Computed values

* bixbyite scandia: PBEsol V/N 11.8 Å³ per atom [experiment: volume = 11.80 Å³/atom (diffraction)]